Ga4TeSeS2 (P3m1) / r2SCAN+D3(BJ)+SOC / computed band gap Eg 0.55 eV
HfZrCN (P3m1), +2.4% uniaxial strain along [1-100], other dimensions held / optB88-vdW / computed band gap Eg 0.00 eV
HfWO5 (Pm), -1.2% uniaxial strain along [001] / PBEsol / computed band gap Eg 0.64 eV
LiNiO2 (C2/m) / PBEsol / computed band gap Eg 0.00 eV; vs expt.: LiNiO2 (R-3m): band gap = 0.4 eV (powder)
AlBP2 (R3m) / HSE06@PBE / computed band gap Eg 1.17 eV
PbZnHgTe3 (Imm2) / PBEsol / computed band gap Eg 0.43 eV
CuPt-ordered In2AsSb, +2.4% shear strain between [1-100] and [11-20] / rVV10 / computed band gap Eg 0.00 eV; vs expt.: InAs0.50Sb0.50 (alloy, zinc blende, F-43m): band gap = 0.11 eV (film, 5 K, magneto-infrared transmission)
MnCdTe2 (R3m) / LDA (remark: not the ground state) / computed band gap Eg 0.28 eV; vs expt.: MnCdTe2 (alloy, F-43m): band gap = 2.1 eV (293 K, optical absorption edge)
Ge2STe (Cm), +2% biaxial strain in the (001) plane, other dimensions held / PBEsol / computed band gap Eg 0.35 eV
Sc3Al2N5 (C2/m), -1.5% biaxial strain in the (100) plane / PBEsol / computed band gap Eg 0.29 eV
AlTaO4 (Cmc2_1) / HSE03 / computed band gap Eg 4.66 eV
InF3 (P-3m1), at 12 GPa / HSE06@PBE / computed band gap Eg 6.02 eV; vs expt.: InF3 (R-3c) at ambient pressure: band gap = 8.2 eV
LaBiAl2O6 (I-42m), at 1.5 GPa / HSEsol / computed band gap Eg 3.60 eV
Sr2IrO4 (I4/mmm), at 4.5 GPa / r²SCAN / computed band gap Eg 0.00 eV; vs expt.: Sr2IrO4 (I41/acd) at ambient pressure: band gap = 0.24 eV
SnO (Cmc2_1) / LDA / computed band gap Eg 1.26 eV; vs expt.: SnO (P4/nmm): band gap = 0.7 eV
TiSi4C5 (R3m), +2.4% biaxial strain in the (11-20) plane / GFN1-xTB (tight binding) / computed band gap Eg 0.39 eV
Tm (P63/mmc) / r²SCAN / computed band gap Eg 0.00 eV; vs expt.: band gap = 0 eV (a metal, no gap)
FeSe2 (P-3m1) / revTPSS (remark: not the ground state) / computed band gap Eg 0.00 eV; vs expt.: FeSe2 (Pnnm): band gap = 0.9 eV
In4NP3 (R3m), -2% uniaxial strain along [1-100] / PBE / computed band gap Eg 0.00 eV
Ba2HfPbO6 (P4/mmm) / AM05+U / computed band gap Eg 0.22 eV
Bi2Sc2SeTe5, sheet / HSE03 / computed band gap Eg 1.50 eV
SiC (P3m1) / HSE06 / computed band gap Eg 2.68 eV; vs expt.: SiC (phase not stated): band gap = 2.3 eV (298 K, one of two polymorphs)
ScTaCl8 (P2), +4.5% shear strain between [010] and [100] / r2SCANh / computed band gap Eg 3.04 eV
LaBiGa2O6 (P4/mmm) / PBE / computed band gap Eg 2.53 eV